DFT results

- tetragonal VAu$_{4}$ (space group #87), +2.4% biaxial strain in the (110) plane: DFT (PBE) density of states within about 0.2 eV of the Fermi level 0.917 states/eV per atom, spin polarisation near the Fermi level 63.88 %, largest spin moment on one atom 1.956 μB, mean in-plane stress, positive in tension 3.389 GPa [experimental value: unstrained VAu4 (I4/m): ordered moment 1 μB (for V, pulsed-field magnetization)]
- SbVSe4 (space group P-6m2), on the lattice of SbVS4: DFT-LDA net moment 0.1 μB per atom
- tetragonal ordered Hf$_{0.5}$Zr$_{0.5}$O$_{2}$ (space group #88): DFT-LDA (remark: doubtful: it includes the strain energy of another functional's geometry) energy relative to the Pban structure -0.490 meV/atom
- tetragonal AgCuAu (space group #107): LAK energy of formation 0.0 eV per atom
- triclinic Mg$_{4}$ZrSnSi$_{2}$N$_{8}$ (space group #1): PET-OMat-S (machine-learned potential) energy of formation -1.0 eV per atom
- Ta2Ru2PtCo3 (space group C2/m): DFT (PBE) density of states within about 0.2 eV of the Fermi level 0.948 states/eV per atom
- trigonal In$_{5}$AlN$_{6}$ (space group #156): DFT-LDA volume 15 Å³ per atom
- monoclinic TaRuS$_{4}$ (space group #14): DFT (PBE) volume 17 Å³ per atom
- trigonal ordered In$_{0.5}$Ga$_{0.5}$P (space group #156), +0.8% uniaxial strain along [0001]: PBE0@PBE theoretical band gap 2.2 eV [experimental value: unstrained In0.5Ga0.5P (alloy, F-43m): band gap 1.9 eV (295 K)]
- Lu2RuCoC2 (space group Pmmm): MACE-MPA-0 (machine-learned potential) (remark: without LO-TO splitting) top optical phonon 857 cm⁻¹
- monoclinic HfWO$_{5}$ (space group #6), +4.5% biaxial strain in the (100) plane: DFT (PBEsol) (remark: doubtful) density of states within about 0.2 eV of the Fermi level 0.098 states/eV per atom
- double perovskite WCoBa2O6: PW91 net moment 0.3 μB per atom [experimental value: saturation moment per atom 0.21 μB (in a saturating field, 1.6 K, pulsed-field magnetization)]
- trigonal TiWC (space group #156), at 10 GPa: PET-MAD-S 1.6 (machine-learned potential) lowest optical phonon at the zone centre (negative if imaginary) 183.9 cm⁻¹
- cubic LuSe (space group #216): PET-OMAD-S (machine-learned potential) energy relative to the rocksalt structure 310.8 meV/atom
- Sn4S3Se3Te2 (space group Pm): PBE+D3(BJ) density 5.706 g/cm³, mean distance to the nearest neighbour 2.687 Å, lattice constant a 6.074 Å, lattice constant b 3.819 Å, lattice constant c 13.34 Å, β of the conventional cell 90.83 °
- Y2Ni8GaAl (space group Cmmm): DFT (PBEsol) energy of formation -0.5 eV per atom
- cubic ordered PbTe$_{0.25}$Se$_{0.75}$ (space group #221), -2.4% uniaxial strain along [111]: DFT (PBEsol) lattice constant a 6.172 Å, density 8.436 g/cm³, mean distance to the nearest neighbour 3.086 Å, shortest distance from Pb to its first shell of neighbours 3.086 Å, longest distance from Pb to its first shell of neighbours 3.086 Å, mean transverse strain 0.935 %
- β-Sn (space group #141): PET-OMAD-S (machine-learned potential) volume 27 Å³ per atom [experimental value: volume 27.05 Å³/atom (diffraction)]
- tetragonal LuNbO$_{4}$ (space group #115): TPSS hole mass (harmonic mean over directions) 1.333 m_e
- tetragonal Pb$_{2}$HfTiO$_{6}$ (space group #123): DFT (PBEsol) density 9.335 g/cm³, mean distance to the nearest neighbour 2.140 Å, lattice constant a 4.048 Å, lattice constant c 8.000 Å, mean distance from the Hf site to its 6 nearest neighbours 2.046 Å
- monoclinic PbGeSiO$_{6}$ (space group #3): r2SCAN meta-GGA mean distance from the Pb site to its 4 nearest neighbours 2.048 Å
- monoclinic ordered Ti$_{0.5}$Zr$_{0.5}$O$_{2}$ (space group #4), on the lattice of HfZrO4: DFT (PBE) mean electron mass 2.94 electron masses
- monoclinic RhCoNi$_{2}$ (space group #12): DFT (PBEsol) energy of formation 0.1 eV per atom
- rhombohedral Zr$_{2}$CN (space group #166): RPBE volume 13 Å³ per atom
- Ca2HfNbO6 (space group P4/mmm): DFT (PBEsol) density 5.711 g/cm³, mean distance to the nearest neighbour 2.168 Å, lattice constant a 4.021 Å, lattice constant c 8.048 Å, mean distance from the Ca site to its 12 nearest neighbours 2.844 Å
- rhombohedral RuAl$_{2}$B$_{6}$ (space group #166), R-3m order with 67% unlike pairs: DFT (PBEsol) theoretical band gap 0.0 eV
- GeSiO4 (space group Cmmm), +2% biaxial strain in the (001) plane: SevenNet-l3i5+D3(BJ) (machine-learned potential) energy relative to the unstrained cell 9.143 meV/atom, mean in-plane stress, positive in tension 8.131 GPa
- hexagonal WSTe (space group #187), P3m1 order with 30% unlike pairs: optB88-vdW (remark: doubtful: it includes the strain energy of another functional's geometry) energy relative to the P-3m1 order with 10% unlike pairs 5.395 meV/atom
- orthorhombic Ru$_{3}$PtPdNi (space group #25): DFT (PBEsol) density of states within about 0.2 eV of the Fermi level 1.529 states/eV per atom
- monoclinic Y$_{6}$TaNbO$_{14}$ (space group #12), +1.5% biaxial strain in the (010) plane, other dimensions held: DFT (PBE) (remark: doubtful) mean electron mass 2.48 electron masses
- rhombohedral ordered Sn$_{0.25}$Ge$_{0.125}$Si$_{0.625}$ (space group #160), +2% biaxial strain in the (100) plane: DFT (PBE) energy relative to the unstrained cell 8.664 meV/atom, mean in-plane stress, positive in tension 2.742 GPa
- rock-salt TiN (space group Fm-3m): DFT (PBEsol) elastic constant C44 168.4 GPa, Poisson's ratio (Hill average) 0.230, longitudinal speed of sound in a polycrystal 10.11 km/s, transverse speed of sound in a polycrystal 5.990 km/s, elastic Debye temperature 937.6 K [experimental value: C44 163 GPa (cubic), Poisson's ratio 0.19 (polycrystal, 298 K), longitudinal speed of sound 9.4 km/s (Brillouin scattering), transverse speed of sound 5.72 km/s (Brillouin scattering), Debye temperature 636 K (B1, calorimetric, computed per mole of metal atoms only, low-temperature specific heat)]